TlGaTe2 (I4/mcm)
functional: DFT-r2SCAN
atomic volume: 31.8 Å³ per atom
measured: volume 30.48 Å³/atom (diffraction)